{"compound": "YLaO4", "space_group": "Cm", "system": "(010) facet, 5.9 Å thick", "method": "DFT (PBEsol)", "theoretical band gap [eV]": 2.37}
{"compound": "In3VO6", "space_group": "R3", "method": "PBEsol+DMFT", "theoretical band gap [eV]": 0.94}
{"compound": "Au3Ag3Ga", "space_group": "P63/m", "method": "DFT (r2SCAN)", "theoretical band gap [eV]": 0.00}
{"compound": "MoP2", "space_group": "Cmc2_1", "system": "(100) facet, 9.4 Å thick", "experiment": "bulk MoP2 (orthorhombic Cmc21): band gap = 0 eV (metallic, no gap)", "method": "DFT (LDA)", "theoretical band gap [eV]": 0.00}
{"compound": "InAlSe2", "space_group": "P-1", "system": "(100) surface, 9.9 Å film", "method": "WC", "theoretical band gap [eV]": 1.23}
{"compound": "VMg2I6", "space_group": "P-31m", "system": "nanosheet, N = 2 layers", "method": "HSE12", "theoretical band gap [eV]": 4.51}
{"compound": "GeS2", "space_group": "P4_2/nmc", "experiment": "GeS2 (phase not stated): band gap = 3.4 eV", "method": "MS2", "theoretical band gap [eV]": 1.71}
{"compound": "KNOF2", "space_group": "Pnma", "system": "(100) facet, 13.8 Å thick", "method": "hybrid DFT (HSE06)", "theoretical band gap [eV]": 4.79}
{"compound": "HgRbF2Br", "space_group": "P2_1/m", "system": "(110) facet, 11.7 Å thick", "method": "DFT (LDA)", "theoretical band gap [eV]": 2.57}
{"compound": "Mg8LaSb6", "space_group": "R-3", "system": "(10-11) surface, 13.3 Å film", "method": "hybrid DFT (HSE06)", "theoretical band gap [eV]": 0.00}
{"compound": "LuRb3F6", "space_group": "C2/m", "system": "(010) facet, 9.9 Å thick", "method": "hybrid DFT (HSE06)", "theoretical band gap [eV]": 7.08}
{"compound": "Al3NiCu", "space_group": "Cmcm", "method": "DFT (PBEsol)", "theoretical band gap [eV]": 0.00}
{"compound": "Co4RhIr3", "space_group": "R3m", "method": "DFT (r2SCAN)", "theoretical band gap [eV]": 0.00}
{"compound": "Mo3VTeSSe6", "space_group": "Pm", "method": "DFT (LDA)", "theoretical band gap [eV]": 0.00}
{"compound": "Ta2PtTe2Se4", "space_group": "C2/m", "method": "rVV10", "theoretical band gap [eV]": 0.00}
{"compound": "Au2CuSn3", "space_group": "P6322", "method": "vdW-DF3-opt2", "theoretical band gap [eV]": 0.00}
{"compound": "TaLa2LiO6", "space_group": "R-3", "system": "(11-20) facet, 11.3 Å thick", "method": "HISS+SOC", "remark": "doubtful: the cells may differ in a second way, such as a distortion that only some of them made, so their differences needn't come from the stated change", "theoretical band gap [eV]": 5.92}
{"compound": "Zn2BeMgO4", "space_group": "I-42m", "system": "(100) facet, 11.0 Å thick", "method": "hybrid DFT (HSE06)", "theoretical band gap [eV]": 2.11}
{"compound": "1T-NbS2", "experiment": "NbS2 (2H, P63/mmc): band gap = 0 eV (a metal, no gap)", "method": "vdW-DF3-opt2", "theoretical band gap [eV]": 0.00}
{"compound": "HfGeO4", "space_group": "P2_12_12", "system": "(001) facet, 11.0 Å thick", "method": "sX-LDA", "theoretical band gap [eV]": 3.25}
{"compound": "BaLa3", "space_group": "P4/mmm", "system": "(110) surface, 10.5 Å film", "method": "HISS", "theoretical band gap [eV]": 0.00}
{"compound": "Ba2As", "space_group": "I4/mmm", "method": "HSEsol", "theoretical band gap [eV]": 0.00}
{"compound": "NbYSi", "space_group": "I4/mmm", "method": "vdW-DF-C09", "theoretical band gap [eV]": 0.00}
{"compound": "TiY5N6", "space_group": "C2/m", "system": "(010) facet, 5.0 Å thick", "method": "DFT (r2SCAN)", "theoretical band gap [eV]": 0.00}